Relaxed structures from a DFT study of B on O's site in ZnO (P63mc); B relaxed off the site, like an interstitial beside a vacancy

They can include metastable forms, forms that only their symmetry keeps from distorting, and reference structures, such as a clean host or a free molecule. Many lattices were held, and may come from another functional.

A supercell with the defect (1 B, 35 O and 36 Zn atoms, charge +3), relaxed in r2SCAN:
72
Lattice="9.7223 0 0 4.8612 8.4198 0 0 0 10.4402" pbc="T T T"
Zn 4.846 4.685 0.016
Zn 6.458 1.871 0.088
Zn 8.089 4.696 0.089
Zn 11.389 4.702 0.079
Zn 12.964 7.431 0.079
Zn 9.737 1.861 0.157
O 9.741 7.472 1.943
O 3.194 1.856 1.963
O 4.869 4.671 2.001
O 6.469 7.531 1.962
O 6.535 1.841 2.09
O 8.153 4.645 2.091
O 11.3 4.639 2.068
O 12.973 7.539 2.068
Zn 1.449 1.033 2.295
Zn 8.305 1.043 2.417
Zn 9.73 3.511 2.417
Zn 4.829 0.909 2.542
Zn 8.106 6.588 2.542
Zn 3.247 3.726 2.594
Zn 6.483 3.74 2.601
Zn 4.876 6.549 2.593
Zn 11.337 6.55 2.625
O 4.692 0.891 4.543
O 1.378 1.074 4.504
O 8.054 6.718 4.543
O 8.655 1.105 4.617
B 9.902 1.766 4.584
O 9.851 3.176 4.617
O 3.232 3.725 4.58
O 6.478 3.743 4.628
O 11.361 6.536 4.622
O 4.87 6.561 4.579
Zn 3.103 1.889 5.21
Zn 11.33 4.626 5.205
Zn 4.767 4.73 5.233
Zn 9.75 7.467 5.237
Zn 13 7.518 5.205
Zn 6.394 7.593 5.211
Zn 6.006 1.993 5.253
Zn 7.753 5.03 5.253
Zn 8.38 2.651 6.129
O 6.613 1.907 7.114
O 8.135 4.546 7.114
O 3.234 1.853 7.173
O 4.871 4.671 7.198
O 11.334 4.665 7.173
O 6.492 7.497 7.174
O 9.736 7.476 7.203
O 12.969 7.496 7.172
O 9.642 1.918 7.422
Zn 4.85 0.919 7.835
Zn 3.239 3.736 7.835
Zn 11.368 6.534 7.828
Zn 4.864 6.551 7.835
Zn 8.11 6.567 7.836
Zn 1.588 0.954 7.853
Zn 6.427 3.773 7.95
Zn 8.127 0.793 8.061
Zn 9.858 3.791 8.065
O 1.596 0.948 9.844
O 4.887 0.946 9.791
O 3.238 3.748 9.806
O 4.852 6.546 9.807
O 8.105 6.519 9.791
O 11.365 6.535 9.808
O 6.492 3.735 9.878
O 8.107 0.929 9.987
O 9.73 3.739 9.99
Zn 3.253 1.876 10.405
Zn 6.481 7.468 10.405
Zn 9.739 7.473 10.405

A supercell with the defect (1 B, 95 O and 96 Zn atoms, charge +3), relaxed in r2SCAN:
192
Lattice="12.9631 0 0 6.4815 11.2264 0 0 0 15.6603" pbc="T T T"
Zn 9.71 1.868 0.013
Zn 12.967 1.87 0.04
Zn 11.34 4.693 0.015
Zn 16.207 7.484 0.012
O 9.805 1.843 2.048
O 3.165 1.861 1.957
O 6.461 1.865 1.971
O 11.409 4.621 2.049
O 14.515 4.606 2.009
O 4.849 4.679 1.966
O 8.107 4.675 1.998
O 6.475 7.495 1.968
O 9.718 7.505 1.972
O 12.98 7.484 1.966
O 16.189 7.493 2.005
O 11.344 10.291 1.95
O 14.593 10.277 1.965
O 8.074 10.363 1.957
O 17.852 10.387 2.01
Zn 1.421 1.051 2.268
Zn 11.586 1.072 2.364
Zn 12.966 3.464 2.365
Zn 8.099 0.92 2.515
Zn 11.356 6.56 2.519
Zn 4.812 0.931 2.553
Zn 3.239 3.738 2.566
Zn 6.465 3.739 2.576
Zn 9.725 3.742 2.551
Zn 14.57 6.51 2.588
Zn 4.857 6.551 2.587
Zn 8.097 6.565 2.577
Zn 6.485 9.359 2.568
Zn 9.703 9.4 2.554
Zn 12.961 9.356 2.577
Zn 16.23 9.386 2.588
O 4.749 0.928 4.544
O 7.969 0.884 4.517
O 1.402 1.062 4.503
O 3.233 3.733 4.549
O 11.321 6.694 4.519
O 9.673 9.458 4.545
O 11.918 1.102 4.62
B 13.173 1.75 4.585
O 13.108 3.161 4.618
O 6.461 3.726 4.57
O 9.712 3.75 4.592
O 14.558 6.472 4.584
O 4.853 6.554 4.57
O 8.106 6.575 4.57
O 6.486 9.367 4.55
O 12.96 9.359 4.567
O 16.259 9.417 4.583
Zn 3.185 1.897 5.191
Zn 6.334 1.859 5.183
Zn 9.246 2.005 5.235
Zn 14.575 4.6 5.197
Zn 4.834 4.69 5.195
Zn 7.988 4.744 5.208
Zn 10.985 5.03 5.241
Zn 6.457 7.502 5.196
Zn 13.002 7.506 5.204
Zn 16.19 7.493 5.17
Zn 9.658 7.621 5.185
Zn 14.586 10.249 5.202
Zn 8.052 10.329 5.192
Zn 11.343 10.292 5.194
Zn 17.889 10.339 5.197
Zn 11.631 2.644 6.115
O 9.86 1.918 7.088
O 11.371 4.536 7.09
O 3.206 1.863 7.154
O 6.504 1.866 7.157
O 4.86 4.671 7.172
O 8.109 4.673 7.174
O 14.583 4.671 7.162
O 6.486 7.487 7.173
O 9.737 7.467 7.158
O 12.963 7.464 7.178
O 16.204 7.484 7.15
O 8.091 10.324 7.155
O 11.346 10.288 7.171
O 14.602 10.3 7.177
O 17.83 10.295 7.163
O 12.878 1.921 7.42
Zn 4.845 0.935 7.806
Zn 8.08 0.91 7.841
Zn 1.593 0.951 7.841
Zn 3.256 3.734 7.827
Zn 6.465 3.739 7.825
Zn 4.859 6.549 7.809
Zn 8.096 6.563 7.826
Zn 11.353 6.581 7.843
Zn 14.606 6.553 7.815
Zn 6.495 9.345 7.827
Zn 16.211 9.333 7.816
Zn 9.714 9.368 7.807
Zn 12.966 9.353 7.814
Zn 9.658 3.778 7.931
Zn 11.357 0.783 8.04
Zn 13.103 3.805 8.041
O 1.611 0.942 9.817
O 4.862 0.944 9.777
O 8.125 0.951 9.786
O 3.234 3.742 9.797
O 6.489 3.741 9.793
O 9.727 3.74 9.849
O 4.862 6.549 9.784
O 8.109 6.544 9.794
O 11.342 6.523 9.787
O 14.587 6.541 9.789
O 6.479 9.362 9.798
O 9.717 9.352 9.778
O 12.971 9.352 9.787
O 16.213 9.358 9.79
O 11.322 0.921 9.946
O 12.966 3.769 9.947
Zn 3.243 1.87 10.444
Zn 6.48 1.87 10.434
Zn 4.864 4.681 10.429
Zn 6.482 7.482 10.429
Zn 9.724 7.489 10.436
Zn 12.97 7.481 10.433
Zn 16.208 7.484 10.431
Zn 8.105 10.291 10.445
Zn 11.344 10.292 10.409
Zn 14.591 10.289 10.433
Zn 9.702 1.878 10.533
Zn 12.975 1.866 10.51
Zn 8.082 4.69 10.47
Zn 11.327 4.694 10.533
Zn 14.627 4.706 10.514
Zn 17.823 10.242 10.514
O 3.237 1.871 12.425
O 6.488 1.869 12.409
O 4.863 4.678 12.407
O 8.106 4.675 12.437
O 6.482 7.481 12.407
O 9.728 7.48 12.41
O 12.961 7.476 12.409
O 16.2 7.486 12.408
O 8.1 10.293 12.425
O 11.344 10.29 12.386
O 14.589 10.296 12.41
O 9.718 1.876 12.494
O 12.96 1.872 12.484
O 11.336 4.678 12.494
O 14.585 4.681 12.476
O 17.822 10.287 12.476
Zn 4.865 0.928 13.022
Zn 6.476 3.739 13.044
Zn 4.858 6.55 13.038
Zn 8.102 6.554 13.044
Zn 9.731 9.355 13.023
Zn 12.961 9.356 13.016
Zn 1.625 0.932 13.061
Zn 8.088 0.926 13.074
Zn 11.343 0.93 13.093
Zn 3.256 3.741 13.053
Zn 9.709 3.75 13.109
Zn 12.967 3.744 13.094
Zn 11.344 6.565 13.074
Zn 14.586 6.564 13.063
Zn 6.489 9.341 13.054
Zn 16.191 9.344 13.064
O 4.863 0.932 15.008
O 3.243 3.75 15.038
O 6.482 3.744 15.028
O 14.589 6.548 15.047
O 4.854 6.555 15.022
O 8.102 6.551 15.028
O 6.478 9.352 15.038
O 9.728 9.357 15.009
O 12.965 9.355 14.999
O 16.208 9.353 15.047
O 1.605 0.946 15.068
O 8.104 0.936 15.062
O 11.357 0.946 15.099
O 9.723 3.744 15.099
O 12.962 3.726 15.1
O 11.345 6.549 15.062
Zn 3.265 1.88 15.614
Zn 6.469 1.875 15.64
Zn 4.867 4.69 15.638
Zn 6.476 7.476 15.64
Zn 9.714 7.495 15.641
Zn 12.975 7.5 15.642
Zn 8.109 10.267 15.615
Zn 11.352 10.288 15.625
Zn 14.577 10.275 15.641
Zn 8.084 4.69 15.657
Zn 14.601 4.69 15.658
Zn 17.824 10.272 15.658

A supercell with the defect (1 B, 35 O and 36 Zn atoms, charge +3), relaxed in HSE06 with r2SCAN's correction to the forces for the k-mesh:
72
Lattice="9.7644 0 0 4.8822 8.4562 0 0 0 10.4873" pbc="T T T"
Zn 11.438 4.728 0.046
Zn 13.02 7.471 0.047
Zn 6.489 1.886 0.054
Zn 9.778 1.878 0.062
Zn 8.124 4.72 0.054
O 3.206 1.872 1.943
O 9.771 7.511 1.933
O 6.49 7.561 1.943
O 4.884 4.696 1.98
O 11.348 4.669 2.043
O 13.022 7.568 2.043
O 6.551 1.856 2.062
O 8.176 4.673 2.062
Zn 1.468 1.03 2.292
Zn 8.314 1.038 2.409
Zn 9.766 3.556 2.409
Zn 4.843 0.919 2.532
Zn 8.133 6.618 2.533
Zn 3.254 3.748 2.575
Zn 6.504 3.759 2.58
Zn 4.887 6.58 2.575
Zn 11.377 6.583 2.608
O 4.711 0.911 4.544
O 1.378 1.089 4.505
O 8.078 6.743 4.545
O 8.705 1.121 4.619
B 9.94 1.777 4.575
O 9.895 3.185 4.618
O 3.244 3.754 4.573
O 6.496 3.77 4.618
O 4.884 6.596 4.572
O 11.399 6.577 4.617
Zn 3.112 1.914 5.206
Zn 11.391 4.661 5.211
Zn 4.785 4.76 5.227
Zn 9.778 7.512 5.233
Zn 13.054 7.541 5.211
Zn 6.412 7.632 5.205
Zn 6.018 2.025 5.255
Zn 7.768 5.056 5.257
Zn 8.431 2.651 6.132
O 6.641 1.921 7.106
O 8.165 4.56 7.108
O 3.245 1.868 7.177
O 4.89 4.692 7.2
O 11.383 4.692 7.183
O 6.513 7.53 7.177
O 9.77 7.512 7.207
O 13.019 7.524 7.183
O 9.677 1.929 7.444
Zn 4.855 0.92 7.85
Zn 3.252 3.757 7.847
Zn 4.881 6.577 7.848
Zn 8.138 6.608 7.85
Zn 11.406 6.567 7.842
Zn 1.593 0.958 7.855
Zn 6.454 3.788 7.949
Zn 8.152 0.798 8.057
Zn 9.89 3.816 8.058
O 4.906 0.956 9.809
O 3.253 3.772 9.824
O 4.874 6.579 9.825
O 8.138 6.555 9.809
O 11.41 6.571 9.828
O 1.613 0.952 9.853
O 6.52 3.756 9.885
O 8.134 0.933 9.988
O 9.773 3.772 9.99
Zn 3.267 1.894 10.427
Zn 6.507 7.507 10.428
Zn 9.78 7.513 10.433
Zn 4.871 4.71 10.475

A supercell with the defect (1 B, 35 O and 36 Zn atoms, charge +3), relaxed in PBEsol with r2SCAN's correction to the forces for the k-mesh:
72
Lattice="9.708 0 0 4.854 8.4074 0 0 0 10.449" pbc="T T T"
Zn 11.371 4.702 0.047
Zn 12.946 7.433 0.048
Zn 6.453 1.876 0.06
Zn 9.723 1.866 0.141
Zn 8.081 4.696 0.06
O 3.181 1.855 1.935
O 6.455 7.524 1.935
O 9.721 7.464 1.918
O 11.278 4.634 2.034
O 4.859 4.666 1.974
O 12.949 7.531 2.036
O 6.522 1.84 2.057
O 8.138 4.638 2.057
Zn 1.434 1.036 2.281
Zn 8.288 1.043 2.404
Zn 9.71 3.507 2.403
Zn 4.818 0.913 2.516
Zn 8.087 6.576 2.518
Zn 3.236 3.723 2.564
Zn 6.471 3.734 2.578
Zn 4.863 6.542 2.563
Zn 11.315 6.54 2.596
O 4.684 0.896 4.514
O 1.387 1.073 4.482
O 3.229 3.729 4.549
O 4.862 6.557 4.547
O 8.041 6.711 4.515
O 8.64 1.103 4.579
B 9.886 1.763 4.555
O 9.841 3.183 4.579
O 6.473 3.742 4.604
O 11.343 6.532 4.592
Zn 3.101 1.899 5.19
Zn 11.316 4.626 5.184
Zn 4.763 4.731 5.211
Zn 9.737 7.462 5.217
Zn 12.981 7.51 5.182
Zn 6.384 7.585 5.19
Zn 5.97 2.008 5.258
Zn 7.728 5.043 5.261
Zn 8.352 2.653 6.077
O 6.586 1.908 7.109
O 8.11 4.545 7.111
O 11.307 4.663 7.149
O 12.94 7.488 7.147
O 3.221 1.855 7.152
O 4.853 4.669 7.174
O 6.474 7.489 7.151
O 9.713 7.468 7.179
O 9.619 1.917 7.365
Zn 4.831 0.918 7.823
Zn 1.574 0.956 7.827
Zn 3.223 3.735 7.817
Zn 4.847 6.545 7.817
Zn 11.341 6.527 7.81
Zn 8.089 6.562 7.823
Zn 6.404 3.77 7.937
Zn 8.111 0.801 8.032
Zn 9.829 3.778 8.035
O 1.589 0.958 9.815
O 4.877 0.953 9.776
O 3.235 3.752 9.784
O 4.845 6.545 9.785
O 8.092 6.52 9.775
O 11.347 6.534 9.786
O 6.482 3.738 9.861
O 8.099 0.938 9.957
O 9.717 3.737 9.961
Zn 3.244 1.884 10.388
Zn 4.841 4.687 10.441
Zn 6.471 7.47 10.389
Zn 9.725 7.471 10.391
